cubic diamond (C); DFT-r2SCAN; median energy of optical excitations 11.79 eV
monoclinic NbMoHfTiO₈ (P2); DFT-r2SCAN; average distance from Ti to its 6 nearest neighbors 1.979 Å; average distance from Hf to its 6 nearest neighbors 2.070 Å
trigonal Sc₆PtBi₂ (P31m); DFT-r2SCAN; DOS near E_F (about ±0.4 eV) 1.097 states/eV per atom
rhombohedral Mg₂BiN (R-3m), (11-20)-oriented surface, thickness t = 9.9 Å; DFT-HSE06; calculated band gap 0.0 eV
tetragonal Mn₃Au₄ (I4/mmm), vanadium substituting for Mn (14-fold site), 1-in-15 replacement; mBEEF (remark: not the ground state); DOS near E_F (about ±0.4 eV) 0.509 states/eV per atom; near-E_F spin polarization -35.21 %; total magnetic moment per cell 60.47 μ_B; largest atomic spin magnetic moment 4.117 μ_B
tetragonal MoRh₂Cu (I4/mmm); DFT-HSE06; incompressibility 269 GPa
monoclinic RbHgBr₃ (C2/m); WC (remark: doubtful: it includes the strain energy of another functional's geometry); ΔE_f -1.1 eV atom⁻¹
orthorhombic Ag₅Al (Pmmn); DFT-r2SCAN (remark: doubtful); DOS near E_F (about ±0.4 eV) 0.294 states/eV per atom
chalcopyrite MgSiP2 (I-42d), W substituting for Si, 1 in 10; DFT-HSE06; calculated max. energy gap near E_F 1.000 eV; calculated E_LUMO − E_HOMO 0.909 eV [measured: undoped MgSiP2 (chalcopyrite, I-42d): band gap = 2.34 eV (UV-vis-NIR transmittance)]
trigonal CoAg (P-3m1), Fe substituting for Co (3-fold site), 6.25% Fe substitution; DFT-PBEsol; DOS near E_F (about ±0.4 eV) 0.906 states/eV per atom; largest atomic spin magnetic moment 2.687 μ_B
cubic Co₂FeAl (Fm-3m); DFT-r2SCAN; DOS near E_F (about ±0.4 eV) 0.359 states/eV per atom; near-E_F spin polarization 4.12 %; largest atomic spin magnetic moment 2.898 μ_B [measured: CoFe0.5Al0.5 (Pm-3m): ordered moment = 2.68 μB (film, 10 nm, for Fe, 300 K, XMCD sum rules)]
Fr2PdH6 (Fm-3m); DFT-HSE06; ΔE_f -0.2 eV atom⁻¹